Al2Ca3As4 (No. 15), +1.2% (010) biaxial strain
functional: r2SCAN meta-GGA
volume: 24.6 Å³ per atom

SbAs2P9 (P1)
functional: rVV10
remark: doubtful
volume: 21.9 Å³ per atom

L12 MnNi3 (Pm-3m), +0.8% biaxial strain in the (001) plane
functional: MACE-MPA-0 (machine-learned potential)
volume: 11.5 Å³ per atom
observed: unstrained MnNi3 (Pm-3m): volume 11.60 Å³/atom (diffraction)

PbSr2Se3 (No. 164)
functional: DFT-LDA
volume: 28.5 Å³ per atom

ordered LiTe0.5S1.5 (No. 9)
functional: PET-OMAD-S (machine-learned potential)
volume: 18.9 Å³ per atom

Nb4CN3 (Pm)
functional: HISS+SOC
volume: 11.7 Å³ per atom

CsCl-type nickel monoaluminide
functional: r2SCAN+rVV10
volume: 11.7 Å³ per atom
observed: volume 11.96 Å³/atom (diffraction)

Ba2LaSbO6 (Fm-3m)
functional: r2SCAN meta-GGA
volume: 16.3 Å³ per atom

Al4InAuY (No. 123)
functional: r2SCAN meta-GGA
volume: 19.9 Å³ per atom

In3Ga2B2Bi7 (No. 160)
functional: GGA-PBEsol
volume: 30.9 Å³ per atom

SnPbCl2I2 (P-1)
functional: rVV10
remark: doubtful: it relaxed to a cell whose proportions differ from the given one's by over 8%
volume: 35.5 Å³ per atom

tin telluride (No. 131)
functional: GGA-PBEsol
volume: 35.4 Å³ per atom
observed: SnTe (Fm-3m): volume 31.45 Å³/atom (diffraction)

AgLiCl2 (No. 122)
functional: r2SCAN meta-GGA
volume: 23.2 Å³ per atom

1T-vanadium disulfide, +2.4% uniaxial strain parallel to [11-20]
functional: HSE06+D3(BJ)
volume: 16.7 Å³ per atom

Zn3Al2S5Se (R3)
functional: GGA-PBEsol
volume: 20.8 Å³ per atom

VTa (No. 129), (2,2) superlattice
functional: GGA-PBEsol
volume: 15.4 Å³ per atom

IrLa (No. 194)
functional: HSE06 hybrid DFT
volume: 24.9 Å³ per atom

Cd2CaSb2 (No. 164), at p = 4 GPa
functional: r2SCAN meta-GGA
volume: 26.8 Å³ per atom
observed: Cd2CaSb2 (P-3m1) at ambient pressure: volume 28.44 Å³/atom (diffraction)

ordered Ge0.2Si0.8 (No. 44)
functional: r2SCAN meta-GGA
volume: 20.6 Å³ per atom

K4H4TeS3 (No. 1)
functional: GGA-PBEsol
volume: 22.4 Å³ per atom

kesterite SnZnCuAgSe4
functional: DFT-LDA
volume: 23.5 Å³ per atom

chalcopyrite silver gallium selenide (No. 122), at p = 6 GPa
functional: LAK
volume: 24.0 Å³ per atom
observed: AgGaSe2 (I-42d) at ambient pressure: volume 24.42 Å³/atom (diffraction)

TaVN2 (Cmc21)
functional: r2SCAN meta-GGA
volume: 9.7 Å³ per atom

Cd3Te2Se (Cmc21)
functional: GGA-PBEsol
volume: 32.0 Å³ per atom